## Li₄Cl₃Br (C2/m), (010) biaxial strain, ε = -2.4%
DFT-PBE results
remark: doubtful
direction-averaged hole mass mh (harmonic mean): 1.221 m_e

## HfZrS₂Se₂, 2D sheet
DFT-PBEsol results
conduction band minimum below the vacuum level: 5.26 eV

## HfTi₂VO₈ (Pmmm), under +5.4% shear between [010] and [001]
DFT-r2SCAN results
largest local magnetic moment (spin contribution): 0.869 Bohr magnetons

## W₂MoSe₉ (Cmmm)
PET-OMAD-S (machine-learned potential) results
lowest optical-branch frequency at the BZ center (negative for an imaginary mode): -103.1 cm⁻¹

## Ag2TaNbO6 (R-3)
MACE-MPA-0 (machine-learned potential) results
remark: without LO-TO splitting
ω_max(Γ): 868 cm⁻¹

## Sc₂O₂Te (I4/mmm)
DFT (LDA) results
remark: doubtful: the gap is so narrow that the bands may be crossed or inverted
calculated minimum direct energy gap: 1.672 eV

## NbMnSi₂ (Pmn2₁)
DFT-PBEsol results
magnetic moment per atom: 0.29 μ_B/atom

## YAl₃N₄ (P4̄3m)
DFT-PBEsol results
direction-averaged hole mass mh (harmonic mean): 1.454 m_e

## K₂PdCl₄ (P4/mmm), (100) biaxial strain, ε = +1.2%
DFT-HSE06 results
calculated band gap: 2.74 eV
observed: unstrained K2PdCl4 (P4/mmm): optical gap 1.83 eV (single crystal, 8 K, optical absorption)

## Sn₂Ge₂SeTe₃ (Cm), uniaxially strained by -3% along [001]
revPBE results
electron effective mass: 0.19 m_e

## Fe₄PtNi₃ (C2/m)
DFT-PBEsol results
lattice parameter a: 8.817 angstrom
unit-cell parameter b: 5.053 angstrom
lattice parameter c: 4.397 angstrom
crystal density: 10.74 g/cm^3
average nearest-neighbor distance: 2.487 angstrom
∠(a, c) of the conventional cell: 110.2 degrees

## LiNbO3-type TiFeO₃, (0001) biaxial strain, ε = +1.5%
DFT-PBEsol results
(0001) out-of-plane strain: -1.566 %

## Li₂GaAlO₄ (C2/m)
DFT-PBEsol results
volume: 8.5 Å3/atom

## 1T-HfS₂ (P3̄m1), under +3.38% shear between [11̄00] and [0001]
GW (G0W0 from PBE) results
calculated minimum direct energy gap: 2.774 eV

## NaCuCl₂ (Amm2)
DFT-PBEsol results
volume: 19.2 Å3/atom

## InGaAl₂P₄ (P3m1)
DFT-HSE06 results
calculated band gap: 1.94 eV